Calculated properties

Compound & Space group & Case & Method & Remark & Result & lab value \\
\hline
Ge2SeS & - & sheet & LDA+SOC & - & ionization energy 4.90 eV & - \\
InBAsP & Pmn2$_1$ & (100) slab, t$_{film}$ = 3.7 Å & DFT-PBEsol & - & ionization energy 5.46 eV & - \\
InGa2AsSb2 & P3m1 & - & PBEsol+D3(BJ) & - & density of states within about 0.2 eV of the Fermi level 0.079 states/eV per atom & - \\
Ge$_2$RhVTe$_6$ & - & ultrathin sheet & DFT-PBE & - & largest spin moment on one atom 1.924 μB & - \\
BiSbTe3 & R3m & sheet, 3 layers & r2SCAN+rVV10 & doubtful & ionization energy 4.73 eV & - \\
CdZnSe2 & P3m1 & (11-20) surface, 4.1 Å film & DFT (LDA) & doubtful: it includes the strain energy of another functional's geometry & surface energy 0.43 J/m2 & - \\
R8 Ge & - & - & LAK & - & density of states within about 0.4 eV of the Fermi level 0.063 states/eV per atom & - \\
fcc Ir & Fm-3m & neutral N interstitial, 27-atom cell, from the pure elements & DFT-PBEsol & doubtful: it includes the strain energy of another functional's geometry & defect formation energy 2.79 eV & - \\
In$_2$Ga$_4$As$_3$P$_3$ & Cm & - & rSCAN & doubtful: it includes the strain energy of another functional's geometry & energy of formation -0.43 eV/atom & - \\
CsRbO$_2$ & Imm2 & (100) slab, t$_{film}$ = 4.2 Å & PBE+D4 & - & electron affinity 0.99 eV & - \\
Y$_2$ScInN$_4$ & P4mm & - & DFT-PBEsol & - & mean electron mass 0.21 m_e & - \\
TaVO$_5$ & P2$_1$/m & (010) slab, t$_{film}$ = 5.6 Å & DFT-PBEsol & - & ionization energy 6.92 eV & - \\
ZnO & - & (10$\bar{1}$0) slab, t$_{film}$ = 8.4 Å & DFT (LDA) & - & surface energy 1.41 J/m2 & - \\
α-quartz SiO2 & P3221 & (0001) surface, 7.3 Å film & HSE06@PBE & - & calculated band gap 5.54 eV & SiO2 (P3221): optical gap 8.5 eV (the onset of absorption, not the exciton's peak, at 80 K, by optical absorption, on a single crystal) \\
CoNiSi4 & P4/mmm & - & MACE-MPA-0 (machine-learned potential) & - & volume 13.1 Å³/atom & - \\
SrPbRu2O6 & I-42m & - & DFT-r2SCAN & - & density of states within about 0.4 eV of the Fermi level 0.323 states/eV per atom; spin polarisation near the Fermi level -63.65 %; largest spin moment on one atom 1.093 μB & - \\
InGaN$_2$ & - & (11$\bar{2}$0)-oriented film, about 8 Å thick, orientation given in the ordered crystal's axes, with scandium in place of the outermost indium & PW91 & - & ionization energy 4.17 eV & - \\
HfTi$_2$N$_3$ & Immm & (001) slab, t$_{film}$ = 18.5 Å & DFT-PBE & - & surface energy 2.62 J/m2 & - \\
WMoSe$_3$Te & C2/m & ultrathin sheet, 2-layer-thick film & HSE06@PBE & - & calculated band gap 1.40 eV & - \\
zinc-blende ZnS & F$\bar{4}$3m & (110) slab, t$_{film}$ = 7.7 Å & revPBE+D3 & - & ionization energy 6.02 eV & ionisation energy 7.5 eV ((110) face, photoemission) \\
Li$_3$NbS$_2$Te$_2$ & Cmm2 & - & DFT-PBEsol & - & lattice constant a 8.216 Å; lattice constant b 8.498 Å; lattice constant c 5.895 Å & - \\
GeSi2N4 & Pm & - & optB86b-vdW & doubtful: it includes the strain energy of another functional's geometry & energy of formation -0.87 eV/atom & - \\
TiO$_2$ & P3$_1$21 & (10$\bar{1}$1) slab, t$_{film}$ = 3.9 Å & DFT-PBE & - & electron affinity 4.80 eV & TiO2 (rutile, P42/mnm): electron affinity 4 eV (single crystal, vacuum-reduced n-type, derived using Au work function 4.9 eV, Au Schottky barrier height) \\
In$_4$GaSb$_5$ & R3m & Te-on-Sb substitution (site 3 of 5), dopant: Te, 5% & DFT-PBEsol & - & density of states within about 0.4 eV of the Fermi level 0.094 states/eV per atom & - \\